## Al4Ga3InSb8 (R3m)
DFT (LDA) results
remark: doubtful: the gap is so narrow that the bands may be inverted
hole effective mass mh* harmonically averaged over directions: 0.126 m_e

## ordered NbAs0.25P0.75 (Cm)
AM05 results
remark: doubtful: it includes the strain energy of another functional's geometry
E_form: -1.0 eV/atom

## Zn3Mg2S3Te2 (R3m), -1% uniaxial strain along [1-100]
DFT-HSE06 results
volume: 25 A^3/atom

## B7N4As3 (I-4m2)
DFT-PBEsol results
E_form: -0.2 eV/atom

## zinc-blende aluminum arsenide (F-43m), +2% biaxial strain in the (111) plane
MACE-MPA-0+D3(BJ) (machine-learned potential) results
strain-induced change in total energy: 9.537 meV/atom
mean in-plane normal stress in the tension-positive convention: 3.288 GPa

## AgAl2O3Br (Cm)
DFT-PBEsol results
computed direct band gap: 0.671 eV

## 3C-aluminum nitride, -3% uniaxial strain along [110], other dimensions held
DFT-PBEsol results
lowest zone-center optical phonon frequency (negative if imaginary): 669.7 cm^-1
orientationally averaged electronic relative permittivity εr,∞: 4.607
long-wavelength index of refraction (isotropic average): 2.146
observed: unstrained AlN (phase not stated): refractive index 2.2 (visible light); unstrained AlN (zinc blende, F-43m): electronic permittivity 4.2

## Pd3Pt2 (I4/mmm), +0.5% biaxial strain in the (110) plane
DFT-PBEsol results
volume: 15 A^3/atom

## Pt2Ir (P-3m1)
PET-OMAD-S (machine-learned potential) results
VRH shear modulus G: 111.2 GPa
E_VRH: 295.9 GPa
elastic modulus C11: 448.3 GPa
elastic modulus C12: 226.0 GPa
elastic modulus C13: 200.6 GPa
elastic modulus C33: 477.6 GPa

## CdPb5S5Se (P3m1), +2% uniaxial strain along [0001]
DFT-r2SCAN results
strain-induced change in total energy: 1.768 meV/atom
uniaxial tensile stress (negative in compression): 1.072 GPa

## 4H-silicon carbide
PET-OMAD-S (machine-learned potential) results
volume: 10 A^3/atom
observed: SiC (R3m): volume 10.36 Å³/atom (diffraction)

## NbSrO3 (P4/mbm)
DFT-r2SCAN results
volume: 13 A^3/atom
observed: NbSrO3 (Pnma): volume 13.07 Å³/atom (diffraction)

## Al2GaAuCa (I4mm)
DFT-PBEsol results
lowest zone-center optical phonon frequency (negative if imaginary): 94.15 cm^-1
basal-plane ρe-ph at room temperature: 11.22 uOhm cm
ρc (phonon-limited, 300 K): 11.13 uOhm cm
electron-phonon coupling parameter: 0.296
electronic MFP λe (T = 300 K): 13.23 nm

## TiRuNiAl (P4mm)
DFT (LDA) results
remark: doubtful: it includes the strain energy of another functional's geometry
E_form: -0.7 eV/atom

## hexagonal palladium monotelluride
PBEsol+DMFT results
largest long-lived d-shell local moment in the paramagnetic state: 0.031 Bohr magnetons
highest instantaneous on-site magnetic moment of the d electrons: 0.746 Bohr magnetons
mass enhancement m*/m: 1.031

## AlCuRhHf (F-43m)
MACE-MPA-0 (machine-learned potential) results
volume: 15 A^3/atom

## Y6BiO12 (R-3), -1.6% uniaxial strain along [0001]
DFT-PBEsol results
remark: without LO-TO splitting
top zone-centre optical mode: 625 cm^-1

## CdBaOS (P6_3mc)
HISS+SOC results
computed energy band gap: 3.5 eV

## germanium disulfide (Fdd2), -0.8% uniaxial strain along [010]
DFT-PBEsol results
lattice constant a: 11.02 Å
lattice parameter b: 22.37 Å
unit-cell parameter c: 7.976 Å
density: 2.771 g/cc
average nearest-neighbor distance: 2.228 Å
shortest S–neighbor distance in the first coordination shell: 2.226 Å
observed: GeS2 (Fdd2): a = 11.66, b = 22.34, c = 6.86 Å (diffraction, on the paper's own axes); unstrained GeS2 (orthorhombic, Fdd2): density 2.94 g/cm³ (287 K)

## InLaAgSr (P4mm)
DFT-HSE06 results
volume: 31 A^3/atom

## CoNi (R-3m)
DFT-r2SCAN results
remark: without LO-TO splitting
top zone-centre optical mode: 291 cm^-1

## Rh6AlHf2Sc3 (Immm)
DFT-r2SCAN results
remark: doubtful: the cell and its end members may not have kept one structure
formation energy referenced to the Fm-3m phases of ScHfRh2 and ScAlRh2: 16.85 meV/atom

## ordered Ba0.25Ca0.75Te (Pm-3m)
mTASK results
conduction-band effective mass: 0.39 m_e

## Sc2In2Ga3N7 (R3m)
DFT-r2SCAN results
conduction-band effective mass: 0.32 m_e